Simulation summary

Formula, Symmetry, Case, Functional, Remark, Work function φ [eV], experimental value
PbGeCTe, P3m1, "sheet, 1L nanosheet", GGA-PBE, doubtful, 3.97, -
Ti2CSn MAX phase, -, "(11-20) surface plane, 7.9 Å thick", r²SCAN, -, 3.73, -
ZnSnN2, P-6m2, "(11-20) surface plane, 5.4 Å thick", PBE+D3, -, 4.57, "ZnSnN2 (Pna21): work function 4.04 eV (film, (001) face, UPS)"
alpha-MnTe, -, "(11-20) surface plane, 4.2 Å thick", GGA-PBE, not the ground state, 4.83, "MnTe (P63/mmc): work function 5.14 eV (film, UPS)"
ZrTiSi4, Amm2, "(010) surface, 5.4 Å film", GGA-PBEsol, -, 4.44, -
Ti2Cu, I4/mmm, "(100) surface plane, 5.8 Å thick", GGA-PBEsol, -, 3.70, -
ordered Hf0.5Zr0.5Se1.5Te0.5, Pm, "sheet, 3 monolayers", r²SCAN+rVV10, -, 5.09, -
In, I4/mmm, "(001) surface plane, 4.3 Å thick", GGA-PBE, -, 3.84, "In (I4/mmm): work function 4.09 eV (polycrystal, photoelectric effect)"
GeSiC, P3m1, "(11-20) surface, 8.3 Å film", GGA-PBEsol, -, 4.58, -
Ni2CuZn, Fm-3m, "(110) surface plane, 8.0 Å thick", GGA-PBEsol, -, 4.89, -
TaTe4, -, "(110) film, about 9 Å thick", MS2, -, 4.09, -
Sn3PtTe8, P-3m1, "(10-10) surface plane, 11.1 Å thick", GGA-PBEsol, -, 4.94, -
BaMgSi, P4/nmm, "(100) surface plane, 6.9 Å thick", WC, -, 3.13, -
HfMoN2, P-6m2, "(11-20) surface plane, 4.4 Å thick", GGA-PBEsol, -, 3.95, -
SiC, R3m, "(11-20) surface, 4.6 Å film", GGA-PBEsol, -, 5.08, "SiC (6H, P63mc): work function 4.7 eV (300 K, n-type)"
Ti4SiPd, P-6m2, "(11-20) surface plane, 6.7 Å thick", PW91, -, 3.75, -